Simulation summary

ordered CaS$_{0.75}$Se$_{0.25}$ [P4/mmm], at 1.5 GPa / PET-MAD-S 1.6 (machine-learned potential) / volume per atom 23.4 A^3/atom
NaLi3Sr2S4 [Cm] / PET-OMat-S (machine-learned potential) / volume per atom 21.8 A^3/atom
Ti2V2Ru [R-3m] / MACE-MPA-0 (machine-learned potential) / volume per atom 14.7 A^3/atom
ZrAuAl [F$\bar{4}$3m], biaxial ε$_∥$ = +1%, (001) plane / WC / volume per atom 20.7 A^3/atom
stannite-type Cu$_2$CdSnTe$_4$ / revPBE0 / volume per atom 31.1 A^3/atom
VTi$_2$SiC$_4$ [P3m1], uniaxial strain ∥ [11$\bar{2}$0]: -1.5% / DFT-r2SCAN / volume per atom 11.9 A^3/atom
potassium tantalum oxide [Cmmm] / PET-OMAD-S (machine-learned potential) / volume per atom 13.3 A^3/atom; vs measured: KTaO3 (Pm-3m): volume 12.69 Å³/atom (298 K, diffraction)
Al$_5$AgS$_8$ [F$\bar{4}$3m] / PET-MAD-S 1.6 (machine-learned potential) / volume per atom 18.5 A^3/atom
Hg5S2Te3 [I-4m2] / DFT-PBEsol / volume per atom 30.6 A^3/atom
Ag$_3$Cd$_2$BiO$_6$ [C2/m], biaxial ε$_∥$ = -2%, (010) plane / DFT-PBEsol / volume per atom 15.3 A^3/atom
YGa$_4$AlN$_6$ [P3m1] / DFT-r2SCAN / volume per atom 12.2 A^3/atom
Cd2Zn3Te5 [I-4m2] / DFT (LDA) / volume per atom 29.7 A^3/atom